Benchmark for M-fergusonite SmNbO4

Static dielectric constant: lab: 17.3 (polycrystal, 95.6% dense, Hakki-Coleman microwave resonator); 18.8 (ceramic, microwave frequency (GHz)) | calculated: r²SCAN 20; r2SCAN+D4 19.9; HSE 20.5; PBE+D3 21.6; revPBE 17.4; DFT-LDA 19.5; PBE0 20.3; GGA-PBEsol 20.9; HSEsol 19; r2SCAN0 18.9; r2SCAN+rVV10 19.6; GGA-PBE 20.3; HSE06+D3 19.2; r2SCAN+D3 19.7
Band gap: lab: 4.95 eV (monoclinic fergusonite, powder, UV-vis diffuse reflectance) | calculated: PBEsol+SOC 0.00 eV; HSE 4.30 eV; r²SCAN 0.95 eV; MVS 1.04 eV; GGA-PBEsol 0.00 eV
Highest zone-center phonon (calculated without LO-TO splitting): lab: 808.7 cm⁻¹ (polycrystal, Raman) | calculated: r²SCAN 810 cm⁻¹